Calculations on the (110) surface of MnFe2Co (P4mm) (6.0 Å film) with PET-OMat-S (machine-learned potential) yield a surface energy of 2.5 J/m2.

With PBEsol, we obtain for Cd substituting for Li in Na3LiI4 (P-43m) (1 in 4) a net spin magnetisation per cell of 1 μ_B and a maximum site-projected spin moment of 0.317 μ_B.

Calculations on ordered PbHf0.5Ti0.5O3 (P4mm, no. 99) with PBEsol yield a formation energy per atom of -2.5 eV/atom.

With MACE-MPA-0 (machine-learned potential), we obtain for Sr4Ti2NbSnO12 (I4/mmm, no. 139) an ω_max(Γ) of the simulation cell of 722.5 cm-1 and an energy of mixing ΔE_mix (reference states: Sr2TiSnO6 and Sr2TiNbO6, both in space group P4/mmm) of -15.47 meV atom⁻¹.

With PBE+D3, we obtain for the point defect Cd_In (site 2 of 2) in Ag3Cu3In2 (Pmm2, no. 25) (Cd doping level: 25%) a density of states N(E) averaged over approximately E_F ± 0.4 eV of 0.293 states/eV per atom.

Calculations on the point defect B_C in TiWC2 (R-3m, no. 166) (substituted fraction x = 1/26) with r2SCAN yield a density of states N(E) averaged over approximately E_F ± 0.4 eV of 0.316 states/eV per atom.

Calculations on a (0001)-oriented phenacite-type Ge3N4 surface (4.6 Å slab) with PET-OMAD-S (machine-learned potential) yield a surface energy of 2.2 J/m2.

Calculations on a (101)-oriented Co2B surface (I4/mcm, no. 140) (8.0 Å slab) with PBEsol yield a surface energy of 3.1 J/m2.

With r2SCAN, we obtain for PdNi3 (P4/mmm, no. 123) (remark: doubtful: the average over energy may be far from the value at the Fermi level itself, and can even change the other way) a spin polarisation of the electronic states near the Fermi level of -73.54 %.

With HSE06, we obtain for a (001)-oriented Ge-III surface (9.0 Å slab, dangling bonds saturated with H) an E_vac − E_VBM of 5.4 eV.

Calculations on 3R-NbS2 (R3m) with LDA yield a density of states N(E) averaged over approximately E_F ± 0.2 eV of 0.858 states/eV per atom and a mean Fermi velocity ⟨v_F⟩ of 2.550 10⁵ m/s.

With r2SCAN, we obtain for Ca3GeS (Pnma, no. 62) a formation energy per atom of -1.3 eV/atom.

In the lab, Ag (Fm-3m) shows a volume of 16.87 Å³/atom (diffraction). Calculations on Ag (Fm-3m) with r2SCAN yield a volume of 17 Å3/atom.

Calculations on a (010)-oriented InGaAlP3 surface (Imm2, no. 44) (5.9 Å slab) with PBEsol yield a surface energy of 0.9 J/m2.

When La2O3 (P-3m1) is measured, the electron affinity is 1.9 eV. With revPBE, we obtain for a (0001)-oriented A-type La2O3 surface (12.4 Å slab) an electron affinity (EA) of 1.4 eV.

With PET-MAD-S 1.6 (machine-learned potential), we obtain for the point defect Pb_Bi in NiAs-type NiBi (substituted fraction x = 1/16) an energy of substitution of 0.1 eV.